According to GGA-PBEsol, 9R elemental lithium (R3̄m, rhombohedral) (-1% uniaxial strain parallel to [0001]) has a DOS within ~0.2 eV of E_F of 0.494 states/eV per atom and a Fermi-surface average of v_F of 7.645 10⁵ m/s.
At the r²SCAN level, ordered Ba₀.₇₅Sr₀.₂₅MoO₄ (P1, triclinic) (ε_biax = +0.75% in the (010) plane) shows a theoretical band gap of 4.4 eV.
According to LDA, Na₂SeO (P31m, trigonal) has a hole effective mass (harmonic mean over directions) of 2.091 m_0.
According to PET-OMat-S (machine-learned potential), Ge₅C₃ (Amm2, orthorhombic) (external pressure of 15 GPa) has an atomic volume of 13 Å³/atom.
At the MACE-MPA-0 (machine-learned potential) level, AgCuIn₄ (I422, tetragonal) shows a K_0 of 54 GPa.
At the r²SCAN level, Ga5PSb4 (P4/mmm) (remark: doubtful) shows a DOS within ~0.2 eV of E_F of 0.451 states/eV per atom.
At the SevenNet-l3i5 (machine-learned potential) level, ScVCu₂ (P4/mmm, tetragonal) shows a G_VRH of 40.80 GPa, a Young's modulus E in the Hill approximation of 110.5 GPa, an elastic stiffness c11 of 150.3 GPa, an elastic stiffness c12 of 119.2 GPa, an elastic stiffness c13 of 108.8 GPa and an elastic stiffness c33 of 155.5 GPa.
At the LDA level, Nb₂Ti₃N₅ (I4/mmm, tetragonal) (+3% uniaxial strain parallel to [100]) shows a DOS within ~0.2 eV of E_F of 0.441 states/eV per atom, an energy difference ΔE with respect to the unstrained lattice of 11.02 meV per atom and a uniaxial tensile stress (negative in compression) of 12.03 GPa.
According to rSCAN, Hf2Zr2CN2 (R3m) (+0.75% biaxial strain in the (0001) plane) has a DOS within ~0.2 eV of E_F of 0.439 states/eV per atom.
As measured, Cu2HgI4 (I-42m) has a band gap of 1.96 eV (film, optical measurement). At the r²SCAN level, beta-copper tetraiodomercurate (ε_biax = -2.4% in the (100) plane) shows a theoretical smallest valence-to-conduction band gap at the same k-point of 0.889 eV.
As measured, unstrained Ba2H3NO6 (P-62m) has a volume of 13.09 Å³/atom (150 K, diffraction). According to GGA-PBEsol, Ba₂H₃NO₆ (P6̄2m, hexagonal) (+2% uniaxial strain parallel to [0001]) has an atomic volume of 13 Å³/atom.
At the HSE06@PBE level, WAs₂O₇ (P2₁/c, monoclinic) (+2.4% equibiaxial strain in (010), other strain components zero) shows a theoretical band gap of 4.2 eV.
According to Stillinger-Weber (force field), ordered Cd₀.₂Zn₀.₈S (R3m, rhombohedral) (ε_biax = -1.2% in the (0001) plane) has an atomic volume of 20 Å³/atom.
At the LDA+U level, CuZrWO₆ (P4₂nm, tetragonal) shows a hole effective mass (harmonic mean over directions) of 2.078 m_0 and a maximum local spin moment of 0.747 Bohr magnetons.
According to GGA-PBE, YTaO₄ (yttrium orthotantalate) (Cmmm, orthorhombic) has a minimum optical phonon frequency ω_min at the Γ point (imaginary modes negative) of -128.3 cm⁻¹ and an ε_∞ (isotropic average) of 4.830.
At the GGA-PBEsol level, Hf₆TaC₄N₃ (R3m, rhombohedral) shows an E_f of -1.3 eV per atom.
According to GGA-PBEsol, InAlO₃ (Pm3̄m, cubic) (external pressure of 6 GPa) has a DOS within ~0.2 eV of E_F of 0.240 states/eV per atom.
At the r²SCAN level, Ru₅Cu₂Al₇ (P4/mmm, tetragonal) shows a theoretical band gap of 0.0 eV.
At the GGA-PBEsol level, NaAuCl₂ (Amm2, orthorhombic) shows an atomic volume of 21 Å³/atom.
According to MACE-MPA-0 (machine-learned potential), InSe (indium(II) selenide) (Pnnm, orthorhombic) (remark: doubtful: it relaxed to a cell whose proportions differ from the given one's by over 8%) has a minimum optical phonon frequency ω_min at the Γ point (imaginary modes negative) of 33.19 cm⁻¹.
According to GGA-PBEsol, RuCo₃Si₄ (R3, rhombohedral) (+1.8% [11̄00]/[0001] shear strain) has an average nearest-neighbor distance of 2.306 Å, a min. Co–1NN distance of 2.281 Å and a largest Co–ligand distance in the first coordination shell of 2.809 Å.
At the GGA-PBE level, LiBaAs (P-6m2) (-2.4% biaxial strain in the (0001) plane) shows an energy difference ΔE with respect to the unstrained lattice of 9.511 meV per atom and a mean in-plane normal stress in the tension-positive convention of -2.336 GPa.
At the LDA level, ordered Sn₀.₅Ge₀.₅Sc₂Te₄ (C222, orthorhombic) (ε_biax = +3% in the (001) plane) (remark: doubtful: the gap is so narrow that the bands may be crossed or inverted) shows a theoretical band gap of 0.1 eV.
At the GGA-PBE level, Li₂HfF₆ (lithium hexafluorohafnate) (P3̄1m, trigonal) (remark: doubtful) shows a hole effective mass (harmonic mean over directions) of 2.215 m_0.
At the GGA-PBE level, Mg₂Zn (P6̄m2, hexagonal) shows a DOS within ~0.2 eV of E_F of 0.371 states/eV per atom.
At the LDA level, an ultrathin sheet of Ta₃TiSe₈ shows an E_f of -0.9 eV per atom.
According to r²SCAN, CdCl₂ (cadmium dichloride) (P4₂/mnm, tetragonal) has an electron band mass of 0.33 m_0.
At the r²SCAN+rVV10+SOC level, SeS₂ (selenium disulphide) (C2, monoclinic) (P1-ordered, unlike-pair fraction 67%) (remark: doubtful: it includes the strain energy of another functional's geometry) shows an energy difference ΔE with respect to the C2 arrangement having 67% dissimilar-atom pairs of 0.003 meV per atom.
According to GGA-PBEsol, MgCd2Te3 (P3m1) (+1% biaxial strain in the (0001) plane) has a lattice strain perpendicular to the (0001) planes of -0.851 %.
According to r²SCAN, ordered Hf₀.₂₅Zr₀.₅Ti₀.₂₅O₂ (C222, orthorhombic) (-1% uniaxial strain parallel to [100]) has an energy difference ΔE with respect to the unstrained lattice of 0.591 meV per atom and a uniaxial tensile stress (negative in compression) of -1.320 GPa.
As measured, WSSe (alloy, P63/mmc) has an optical gap of 1.77 eV (1 layer, micro-photoluminescence peak). At the PBE+D3(BJ) level, WSSe (P3m1) (+1.6% biaxial strain in the (0001) plane) shows a theoretical smallest valence-to-conduction band gap at the same k-point of 1.068 eV.
At the r²SCAN level, an ultrathin sheet of ordered In₀.₅Ga₀.₅S₀.₅Se₀.₅ (under an in-plane biaxial strain of +0.5%) (remark: doubtful) shows an E_vac − E_CBM of 4.4 eV.